Simulation summary

According to r2SCAN, AcOF in R-3m has a formation energy of -4.13 eV per atom.
According to r2SCAN, Th2Si in #140 has a formation energy of -0.55 eV per atom.
According to r2SCAN, ErTl in #221 has a formation energy of -0.41 eV per atom.
According to r2SCAN, aluminium phosphate (AlPO4) in #63 has a formation energy of -2.81 eV per atom. As measured, AlPO4 (hexagonal, P3121) has a formation enthalpy of -1734 kJ/mol (298.15 K).
At the r2SCAN level, rhombohedral aluminum carbide in #166 shows a formation energy of -0.21 eV per atom. As measured, it has a formation enthalpy of -209 kJ/mol (298 K).
At the r2SCAN+rVV10 level, Li2ZnSb in F-43m shows a formation energy of -0.23 eV per atom.
At the r2SCAN+rVV10 level, MgAl3Te4I in #156 shows a formation energy of -0.65 eV per atom.
At the r2SCAN level, LiN in #71 shows a formation energy of -0.38 eV per atom.
At the r2SCAN+rVV10 level, BeB2CN4 in #8 shows a formation energy of -0.94 eV per atom.
At the HSE06 level, CdAl2Se4 in Fd-3m shows a formation energy of -0.92 eV per atom.
According to r2SCAN, InBr in Cmcm has a formation energy of -0.77 eV per atom. In the lab, it shows a formation enthalpy of -41.9 kcal/mol (298 K).
At the r2SCAN+rVV10 level, ordered Mg0.625Hg0.375 in #193 shows a formation energy of -0.23 eV per atom. Experimentally, Mg5Hg3 (P63/mcm) has a formation enthalpy of -217 kJ/mol for Mg5Hg3, or -0.281 eV/atom (298 K, Knudsen effusion mass spectrometry).
According to r2SCAN, Sr2GaGe in #38 has a formation energy of -0.65 eV per atom.
According to r2SCAN, BaGaH5 in #155 has a formation energy of -0.33 eV per atom.
According to r2SCAN+rVV10, Sc2InC in #194 has a formation energy of -0.69 eV per atom.
At the r2SCAN level, Li4WO5 in #79 shows a formation energy of -2.36 eV per atom.
According to r2SCAN, PbNbS2 in #187 has a formation energy of -0.99 eV per atom.
According to r2SCAN, Lu2ReAl in #225 has a formation energy of -0.16 eV per atom.
At the r2SCAN+rVV10 level, ZnC2PH6Cl in #36 shows a formation energy of -0.37 eV per atom.
At the r2SCAN level, Ca3In10Sb2Te in P4/mmm shows a formation energy of -0.47 eV per atom.
At the r2SCAN level, phosphorus oxynitride (PON) in #59 shows a formation energy of -0.95 eV per atom. Experiment gives PON (alloy, I-42d) a formation enthalpy of -371.7 kJ/mol, or -1.284 eV/atom (298 K, high-temperature solution calorimetry in sodium molybdate melt).
At the r2SCAN level, LuNiSi2P in Cmmm shows a formation energy of -0.74 eV per atom.
According to vdW-DF-cx, PdPtTe3 in #166 has a formation energy of -0.36 eV per atom.
At the r2SCAN level, LiCdGa in #194 shows a formation energy of -0.19 eV per atom.
At the r2SCAN level, Sc2HfAs2Te in #194 shows a formation energy of -1.42 eV per atom.
According to rev-vdW-DF2, Li2MgZnSb2 in #122 has a formation energy of -0.47 eV per atom.
According to r2SCAN+rVV10, S3BrCl in #7 has a formation energy of -0.05 eV per atom.
According to r2SCAN, KCu3Se3 in #223 has a formation energy of -0.50 eV per atom.
According to r2SCAN, Ta6BeGe in #200 has a formation energy of -0.01 eV per atom.
According to r2SCAN+rVV10, CsYBeSe3 in #63 has a formation energy of -1.66 eV per atom.
At the r2SCAN level, YRhB2 in #62 shows a formation energy of -0.78 eV per atom.
According to rev-vdW-DF2, PbHgBr4 in #12 has a formation energy of -0.64 eV per atom.